Calculated properties

hybrid DFT (HSE06) gives MnTeS2 (space group R-3m) (+2% biaxial strain in the (0001) plane) a calculated VBM–CBM gap of 0.00 eV.

HSE12s predicts that KNa₂AsO₄ (space group I4̄2m, no. 121) has a calculated VBM–CBM gap of 5.75 eV.

HSE06+D3(BJ) predicts that V₂Nb₂S₅Se₃ (space group Pm, no. 6) (ferromagnetic configuration) has a calculated VBM–CBM gap of 0.00 eV.

mTASK gives 2H-CuAlO₂ (space group P6₃/mmc, no. 194) (remark: doubtful: differences from other cells or methods may come from unequal k-meshes, smearings or other settings) a calculated VBM–CBM gap of 2.65 eV.

MS0 predicts that Rb₂Hg₃Sn₂S₈ (space group P1̄, no. 2) has a calculated VBM–CBM gap of 2.10 eV. In experiments on Rb2Hg3Sn2S8 (monoclinic), the band gap is 2.4 eV.

DD-RSH-CAM gives TlNiInF6 (space group P312) (on the lattice of TlNiGaF6) a calculated VBM–CBM gap of 6.60 eV.

DFT-PBEsol gives MnFeCo₂₀Cu₂ (space group Amm2, no. 38) (remark: doubtful) a calculated VBM–CBM gap of 0.00 eV.

WC gives Sc4Te3Se (space group Pm-3m) (Imma order with 50% unlike pairs) a calculated VBM–CBM gap of 0.00 eV.

DFT (r2SCAN) predicts that pretulite (ScPO₄) (+1.6% strain applied along the [100] axis) has a calculated VBM–CBM gap of 5.15 eV. As measured, unstrained ScPO4 (I41/amd) has an optical gap of 7.5 eV (powder, exciton peak in VUV luminescence excitation spectrum).

hybrid DFT (HSE06) predicts that RaSnF₆ (space group R3̄, no. 148) has a calculated VBM–CBM gap of 7.51 eV.

PBE0 predicts that K2HgSiTe4 (space group I-42m) has a calculated VBM–CBM gap of 2.25 eV.

DFT (r2SCAN) predicts that Mg₂Hg₂STe₃ (space group R3m, no. 160) (lattice fixed to that of Cd₂Hg₂STe₃) has a calculated VBM–CBM gap of 0.00 eV.